Calculated properties

EAM (force field) run on TiCuAl4 (space group I4/mmm) finished: c11 = 50.15 GPa, c12 = 65.62 GPa, c13 = 68.83 GPa, c33 = 134.3 GPa, c44 = 23.74 GPa
RS-DDH run on ScInAlN3 (space group P3m1), +1% biaxial strain in the (0001) plane finished: computed direct gap Eg,dir = 3.299 eV
DFT-HSE06 run on AuPdIn2 (space group Pm) finished: cell volume per atom = 19 Å³/atom
DFT-r2SCAN run on IrCo3Al4 (space group P4/mmm) finished: lowest optical phonon frequency at Γ (imaginary shown as negative) = 106.6 1/cm
SG4 run on Cd4ZnSe2Te3 (space group R3m) finished: lowest optical phonon frequency at Γ (imaginary shown as negative) = 21.46 1/cm
PET-OMat-S (machine-learned potential) run on Ti6Nb3NiPd2 (space group Cmmm) finished: lowest optical phonon frequency at Γ (imaginary shown as negative) = 65.22 1/cm
DFT-PBEsol run on Ge4S3Te (space group R3m) (remark: without LO-TO splitting) finished: top zone-centre optical mode = 310 1/cm
rev-vdW-DF2 run on CaBi2S4 (space group R-3m) finished: harmonic average of the effective mass of holes over crystal directions = 0.579 mₑ, Voigt–Reuss–Hill shear modulus = 23.70 GPa, E_Hill = 58.50 GPa, c11 = 92.26 GPa, c12 = 25.52 GPa
r²SCAN50 run on SnHfSi2O8 (space group C2/m), on the lattice of SnGeSi2O8 finished: computed VBM–CBM gap = 9.2 eV
SevenNet-0 (machine-learned potential) run on Ti2PtPdCu2Al2 (space group P-4m2) (remark: doubtful: it relaxed to a cell whose proportions differ from the given one's by over 8%) finished: E_f = -0.7 eV/atom
PET-OMat-S (machine-learned potential) run on In3Al2PSb4 (space group R3m) finished: compression modulus = 44 GPa
DFT-HSE06 run on Ru3Zr2Si (space group P-3m1) (remark: doubtful: it includes the strain energy of another functional's geometry) finished: ΔH_mix relative to RuSi (Pm-3m) and RuZr (Pm-3m) = -53.60 meV/atom
DFT-HSE06 run on RbBrF2 (space group P63/mmc), +2% biaxial strain in the (0001) plane, other dimensions held finished: computed VBM–CBM gap = 4.7 eV
vdW-DF3-opt1 run on Au3SF2 (space group Immm), +2.4% uniaxial strain along [100], other dimensions held finished: DOS within ~0.2 eV of EF = 0.254 states/eV per atom, E_strained − E_unstrained = 3.209 meV/atom, applied uniaxial stress (σ > 0 for tension) = 2.633 GPa
HSE06+D3 run on SbNS2Cl6 (space group Immm), at 0.5 GPa finished: cell volume per atom = 26 Å³/atom; vs observed: SbNS2Cl6 (Immm) at ambient pressure: volume = 26.22 Å³/atom (diffraction)
MACE-MPA-0+D3(BJ) (machine-learned potential) run on trigonal Se (space group P3121), +0.8% biaxial strain in the (11-20) plane finished: cell volume per atom = 29 Å³/atom; vs observed: unstrained Se (P3121): volume = 27.26 Å³/atom (diffraction)
MS2 run on Sc3InO (space group Pmmm) finished: DOS within ~0.2 eV of EF = 0.547 states/eV per atom
DFT-r2SCAN run on HfZr2Co3Zn3In3 (space group Imm2), +1.5% biaxial strain in the (001) plane finished: cell volume per atom = 16 Å³/atom
DFT-HSE06 run on LaTi2Ga2 (space group I4/mmm) finished: computed VBM–CBM gap = 0.0 eV
DFT (LDA) run on K3Ag3As2 (space group R-3m) finished: computed VBM–CBM gap = 0.9 eV
DFT-r2SCAN run on AlN (space group F-43m) finished: orientation-averaged phonon thermal conductivity at 300 K = 309.0 W/(m·K), orientation-averaged phonon thermal conductivity at 300 K for isotopically pure material = 309.6 W/(m·K); vs observed: AlN (P63mc): thermal conductivity = 250 W/(m K) (ceramic)
DFT-HSE06 run on Mg3CdHgSeTe4 (space group Cm) finished: ρ = 4.916 g/cm^3, average nearest-neighbour interatomic distance = 2.724 Å, lattice parameter a = 23.61 Å, b-axis lattice constant = 4.550 Å, unit-cell parameter c = 6.371 Å, conventional-cell β = 105.7 °
SevenNet-0 (machine-learned potential) run on TaRu5Si4 (space group P4/mmm), -0.75% biaxial strain in the (110) plane finished: cell volume per atom = 13 Å³/atom
DFT-PBEsol run on CaNa2SiSTe3 (space group Cm) finished: E_f = -0.9 eV/atom
GAM run on Cu2ZnSnSe4 (space group I-42m) finished: cell volume per atom = 26 Å³/atom; vs observed: volume = 22.93 Å³/atom (diffraction)
DFT-PBEsol run on BiSbO4 (space group I41/a) (remark: without LO-TO splitting) finished: top zone-centre optical mode = 679 1/cm; vs observed: BiSbO4 (C2/c): highest zone-centre phonon = 783 cm⁻¹ (powder, Raman)
r²SCAN+D3(BJ) run on Hf3TeSe (space group Cmcm) finished: average distance from Se to its 5 nearest neighbors = 2.750 Å
DFT-r2SCAN run on YMn2Si2 (space group Fmmm) finished: lattice parameter a = 5.486 Å, b-axis lattice constant = 5.487 Å, unit-cell parameter c = 10.50 Å, ρ = 5.356 g/cm^3, average nearest-neighbour interatomic distance = 2.511 Å, average distance from Mn to its 4 nearest neighbors = 2.386 Å; vs observed: YMn2Si2 (ThCr2Si2 type, I4/mmm): density = 5.18 g/cm³ (powder, 293 K, from lattice constants, neutron diffraction)
DFT-HSE06 run on Nb2CrMn (space group Fm-3m), -1% uniaxial strain along [001] finished: DOS within ~0.2 eV of EF = 0.688 states/eV per atom, average Fermi velocity = 4.896 10⁵ m/s, E_strained − E_unstrained = 1.653 meV/atom, applied uniaxial stress (σ > 0 for tension) = -4.008 GPa
DFT-r2SCAN run on Mg3BiI3 (space group Pm) finished: compression modulus = 13 GPa
HSE12 run on Ta4Ge3Sn (space group R3m) finished: DOS within ~0.2 eV of EF = 0.505 states/eV per atom
LDA+U run on TiSn2O6 (space group P-31m), on the lattice of ZrSn2O6 (remark: without LO-TO splitting) finished: top zone-centre optical mode = 629 1/cm